Task: estimate the r2SCAN+D4 result for BiPtI (P3m1, no. 156).
Answer: net moment 0.00 μB/atom

Task: estimate the r2SCAN result for rock-salt TbN.
Answer: energy of formation -1.94 eV/atom
When TbN (Fm-3m) is measured, the formation enthalpy is -350 kJ/mol (powder, 298 K, oxide melt solution calorimetry).

Q: What does r2SCAN give for TiPN₃ (Cc, no. 9)?
A: The density is 3.06 g/cm³ and the cohesive energy is 5.45 eV/atom.

Q: What does an independent-particle absorption spectrum (r2SCAN, shifted to HSE06's gap) give for ZnGeO₃ ilmenite (gap: HSE06, wavelength: 589, thickness: 500)?
A: The calculated height of the onset of absorption above the band gap is 0.36 eV, the spread of the onset of absorption between polarisations is 0.01 eV, the absorption coefficient at 589 nm is 0.00 per μm, the limiting solar efficiency of a film 500 nm thick is 0.0 %, the refractive index at 589 nm is 1.94 and the birefringence at 589 nm is 0.023.